Q: What does PBEsol give for CoHfSi (F-43m)?
A: The c12 is 116.6 GPa, the c44 is 38.37 GPa, the largest local spin magnetic moment μ_spin is 0.422 μ_B, the Poisson's ratio (Hill) is 0.363, the polycrystalline longitudinal elastic wave velocity v_l is 4.972 km/s and the S-wave velocity of the polycrystalline material is 2.307 km/s.

Q: What does r2SCAN give for TlI (F-43m)?
A: The theoretical direct band gap is 3.075 eV.
In the lab, TlI (Cmcm) shows a band gap of 2.8 eV.

Q: What does MACE-MPA-0 (machine-learned potential) give for Bi2Mg2Eu (P-3m1) (under biaxial strain of +1.6% in the (0001) plane)?
A: The mean atomic volume is 32 Å3/atom.
As measured, unstrained Bi2Mg2Eu (P-3m1) has a volume of 30.90 Å³/atom (173 K, diffraction).

Task: estimate the MACE-MPA-0 (machine-learned potential) result for GeSnSTe (R3m).
Answer: E_form -0.2 eV atom⁻¹

Q: What does GW (G₀W₀@LDA) give for calcium titanium oxide (P4mm)?
A: The theoretical direct band gap is 4.759 eV.
As measured, CaTiO3 (orthorhombic perovskite, Pnma) has a smallest direct gap of 3.5 eV (Gamma-Gamma, approximate).

Q: What does PBE give for NbCrCN (R3m) (remark: doubtful: it includes the strain energy of another functional's geometry)?
A: The E_form is -0.5 eV atom⁻¹.

Task: estimate the PBE result for V4CuCaO12 (P-1) (under biaxial strain of +0.75% in the (001) plane).
Answer: unit-cell edge length a 5.467 Å, b-axis lattice constant 7.062 Å, lattice constant c 7.233 Å, density ρ 3.264 g cm⁻³, average nearest-neighbor distance ⟨d_NN⟩ 1.765 Å and shortest O–neighbor distance in the first coordination shell 1.634 Å

Q: What does SevenNet-0 (machine-learned potential) give for BaSrTi2O6 (P4/mmm)?
A: The mean atomic volume is 13 Å3/atom.

Task: estimate the PBEsol result for Pb3SnSTe3 (P4/mmm) (+0.5% biaxial strain in the (001) plane).
Answer: (001) out-of-plane strain -0.045 %

Q: What does PBEsol give for MnPt (P4/mmm) (remark: doubtful: the run may have ended in a false, metastable or unconverged electronic or spin state)?
A: The unit-cell edge length a is 2.743 Å, the lattice constant c is 3.692 Å, the density ρ is 14.94 g cm⁻³, the average nearest-neighbor distance ⟨d_NN⟩ is 2.678 Å, the shortest Mn–neighbor distance in the first coordination shell is 2.678 Å and the longest Mn–X distance (X = first-shell neighbor) is 2.743 Å.
When it is measured, a = 2.726, c = 3.712 Å (diffraction).

Q: What does PBEsol give for SnAg2Au (Pmm2)?
A: The mean atomic volume is 19 Å3/atom.

Task: estimate the PET-OMat-S (machine-learned potential) result for Cu2Be (Fd-3m).
Answer: mean atomic volume 12 Å3/atom

Q: What does PBE give for karrooite (magnesium dititanate) (under biaxial strain of +0.5% in the (001) plane)?
A: The mean atomic volume is 12 Å3/atom.
In the lab, unstrained MgTi2O5 (Cmcm) shows a volume of 11.37 Å³/atom (diffraction).

Q: What does PET-OMat-S (machine-learned potential) give for manganese(II) orthosilicate (I-42m) (remark: not the ground state)?
A: The lowest optical phonon frequency at Γ (imaginary shown as negative) is 146.9 1/cm.

Q: What does PBEsol give for AlRuLa2O6 (P4/mmm) (pressurized to 3 GPa)?
A: The mean atomic volume is 11 Å3/atom.

Task: estimate the PET-MAD-S 1.6 (machine-learned potential) result for Al7P6As (R3m).
Answer: G_Hill 46.24 GPa, E_VRH 115.8 GPa, c11 148.8 GPa, c12 47.51 GPa, c13 37.60 GPa and c33 159.3 GPa

Q: What does PBEsol give for Cu2Na2TeO6 (C2/m) (+1.5% uniaxial deformation along [001], cell otherwise fixed) (remark: doubtful)?
A: The harmonic average of the effective mass of holes over crystal directions is 5.026 m_e.

Q: What does SevenNet-0 (machine-learned potential) give for B1 quicklime?
A: The E_form is -3.0 eV atom⁻¹.
Measurements on CaO (Fm-3m) find a formation enthalpy of -151.9 kcal/mol (cubic).

Q: What does PBE+D3(BJ) give for cadmium(II) chloride (Fm-3m)?
A: The theoretical E_g is 1.5 eV.
Measurements on CdCl2 (R-3m) find a band gap of 6.4 eV (single crystal, near-normal-incidence reflectance).

Task: estimate the LDA result for Zn2AsI (R3m) (pressurized to 2 GPa).
Answer: mean atomic volume 24 Å3/atom

Q: What does PBE give for ZrCaSb2 (R-3m)?
A: The mean atomic volume is 28 Å3/atom.

Task: estimate the PBEsol result for CaTi2GeO6 (Fm-3m) (at 3 GPa).
Answer: unit-cell edge length a 7.646 Å, density ρ 4.524 g cm⁻³, average nearest-neighbor distance ⟨d_NN⟩ 2.070 Å, shortest Ge–neighbor distance in the first coordination shell 2.703 Å, longest Ge–X distance (X = first-shell neighbor) 2.703 Å and relative change in volume ΔV/V_0 -1.493 %

Q: What does PBE give for In3B4As3Sb4 (R3m)?
A: The E_form is 0.3 eV atom⁻¹.

Q: What does LAK give for Pt4GeV (P-6m2) (+2.4% biaxial strain in the (0001) plane, other dimensions held)?
A: The spin polarisation near the Fermi level is 45.95 % and the largest local spin magnetic moment μ_spin is 1.699 μ_B.